Computed values

Crystal; Symmetry; System; Method; Remark; Result; lab value
Nb2CuAl; Pmmm; +1% biaxial strain in the (001) plane, other dimensions held; LAK; doubtful; mean Fermi velocity 3.731 10⁵ m/s; -
cubic vanadium carbide; -; -; AM05; -; "density of states within about 0.2 eV of the Fermi level 0.536 states/eV per atom; mean Fermi velocity 4.893 10⁵ m/s; shear modulus (Hill average) 228.3 GPa; Young's modulus (Hill average) 555.0 GPa; elastic constant C11 702.1 GPa; elastic constant C12 136.7 GPa"; shear modulus = 157 GPa (298 K), Young's modulus = 430 GPa (cubic)
Hf3Nb2Se10; I4/mmm; -; DFT (r2SCAN); -; volume 22 Å³/atom; -
layered perovskite Sr2MoO4; -; -; DFT-PBEsol; -; "lattice constant a 3.879 Å; lattice constant c 12.85 Å; density 5.759 g/cm³; mean distance to the nearest neighbour 2.119 Å; shortest distance from Mo to its first shell of neighbours 1.939 Å; longest distance from Mo to its first shell of neighbours 2.100 Å"; a = 3.917, c = 12.859 Å (K2NiF4 type, tetragonal, powder X-ray diffraction)
N8 W1 Zr7; P-3m1; -; DFT-PBE; doubtful: it includes the strain energy of another functional's geometry; formation energy -1.3 eV/atom; -
chalcopyrite copper gallium sulfide; -; -; DFT-PBEsol; -; volume 18 Å³/atom; volume = 18.72 Å³/atom (diffraction)
Al2 Ga2 O8 Si1; C2/m; -; DFT-PBE; -; volume 10 Å³/atom; -
O5 Ta1 V1; Pm; at 6 GPa; DFT (LDA); -; hole mass (harmonic mean over directions) 1.705 m_e; -
Ni (nickel); -; -; SevenNet-0 (machine-learned potential); -; "shear modulus (Hill average) 83.36 GPa; Young's modulus (Hill average) 222.6 GPa; elastic constant C11 292.4 GPa; elastic constant C12 191.7 GPa; elastic constant C44 116.9 GPa"; shear modulus = 75.8 GPa (fcc), Young's modulus = 199.5 GPa (293 K, unmagnetised, soft), C11 = 244 GPa (single crystal, 298 K), C12 = 147.3 GPa (cubic, single crystal, 298 K), C44 = 122 GPa (single crystal, 298 K, zero magnetic field)
hexagonal-diamond germanium; P63/mmc; started as lonsdaleite; Tersoff (force field); -; "elastic constant C44 53.63 GPa; energy relative to the P63/mmc structure 0.00 meV/atom; Poisson's ratio (Hill average) 0.195; Vickers hardness (empirical estimate) 8.771 GPa; longitudinal speed of sound in a polycrystal 5.362 km/s; transverse speed of sound in a polycrystal 3.301 km/s"; "Ge (Fd-3m): Vickers hardness = 8 GPa, longitudinal speed of sound = 5400 m/s, transverse speed of sound = 3.1 km/s (293 K); Ge (diamond, Fd-3m): Poisson's ratio = 0.26 (300 K)"
Lu2 Mg1 S4; I-42d; -; PBE+D3; doubtful: it includes the strain energy of another functional's geometry; formation energy -2.0 eV/atom; -
BaFe2ZrO6; P4/mmm; -; BLYP; -; "density of states within about 0.2 eV of the Fermi level 0.641 states/eV per atom; spin polarisation near the Fermi level -67.97 %; largest spin moment on one atom 2.322 μB"; -
TiSiC2; P63mc; at 12 GPa; WC; -; calculated band gap 0.9 eV; -
As1 Ga1 In1 P1; R3m; -; PET-OMat-S (machine-learned potential); -; volume 25 Å³/atom; -
Mo2 Se1 Te3; -; atomically thin sheet, +1% uniaxial strain in its plane, at right angles to a shortest lattice vector; DFT-PBEsol; -; "lattice constant a 3.421 Å; lattice constant b 5.990 Å; mean distance to the nearest neighbour 2.613 Å; height between the outermost atoms 3.665 Å; shortest distance from Se to its first shell of neighbours 2.528 Å; longest distance from Se to its first shell of neighbours 2.531 Å"; -
PbHgSeTe; R3m; -; rev-vdW-DF2; doubtful: it includes the strain energy of another functional's geometry; formation energy -0.1 eV/atom; -